Calculations on ReLu2O4F5 (space group C2/c) with r²SCAN yield a theoretical electronic band gap of 4.07 eV.
Calculations on ZrOSe (space group P4/nmm) with DD-r²SCANH with spin-orbit coupling yield a theoretical electronic band gap of 1.27 eV.
With HSE06, we obtain for Ba3GeN3H (space group P-6m2) a theoretical electronic band gap of 0.83 eV.
With HSE06, we obtain for AlSc3B (space group Pm-3m) a theoretical electronic band gap of 0.00 eV.
Calculations on Hg3Ge2O5 (space group C2) with HSE06 yield a theoretical electronic band gap of 1.43 eV.
With HSE06, we obtain for lead chloride iodide (space group P-62m) a theoretical electronic band gap of 2.90 eV.
Calculations on half-Heusler titanium cobalt antimonide with HSE06 yield a theoretical electronic band gap of 1.41 eV.
Calculations on AuKTe2 (space group P4/mbm) with an optimally tuned hybrid with spin-orbit coupling yield a theoretical electronic band gap of 1.05 eV.
With HSE06, we obtain for ZnCdHg2Se4 (space group I-4) a theoretical electronic band gap of 0.83 eV.
Calculations on orthorhombic perovskite lanthanum gallate with DD-r²SCANH with spin-orbit coupling yield a theoretical electronic band gap of 6.36 eV. Experiment gives LaGaO3 (Pnma) a band gap of 4.4 eV.
With HSE06, we obtain for ZrCs2As2O6 (space group P-3m1) a theoretical electronic band gap of 4.38 eV.
With r²SCAN+rVV10, we obtain for ScSiH (space group Cmcm) a theoretical electronic band gap of 0.00 eV.
With HSE06, we obtain for indium monofluoride (space group Cmcm) a theoretical electronic band gap of 1.00 eV.
Calculations on Na3Y(BO3)2 (space group Pnma) with r²SCAN yield a theoretical electronic band gap of 4.41 eV.
Calculations on NbSr2TlO6 (space group P21/c) with r²SCAN yield a theoretical electronic band gap of 2.59 eV.
Calculations on In7N (space group P-4m2) with r²SCAN+rVV10 yield a theoretical electronic band gap of 0.00 eV.
Calculations on lead bromide (space group P-62m) with r²SCAN+rVV10 yield a theoretical electronic band gap of 2.57 eV. In the lab, PbBr2 (Pnma) shows a band gap of 4.1 eV (8 K, two-photon excitation spectroscopy).
With HSE06, we obtain for scheelite hafnium germanate a theoretical electronic band gap of 6.21 eV.
Calculations on GaIn3N4 (space group I-42m) with r²SCAN yield a theoretical electronic band gap of 0.26 eV.
With r²SCAN, we obtain for RhLiS2 (space group R-3m) a theoretical electronic band gap of 1.11 eV.
With HSE06, we obtain for Cs2AgBiCl6 double perovskite (space group Fm-3m) a theoretical electronic band gap of 2.76 eV. As measured, it has a band gap of 2.77 eV (double perovskite).
Calculations on Ga2CaP2 (space group P63/mmc) with HSE06 yield a theoretical electronic band gap of 0.76 eV.
Calculations on CuLaGeH (space group P-3m1) with r²SCAN yield a theoretical electronic band gap of 0.00 eV.
With HSE06, we obtain for double perovskite barium yttrium tantalate (space group Fm-3m) a theoretical electronic band gap of 5.00 eV. Experiment gives Ba2YTaO6 (Fm-3m) a band gap of 4.6 eV (powder, diffuse reflectance).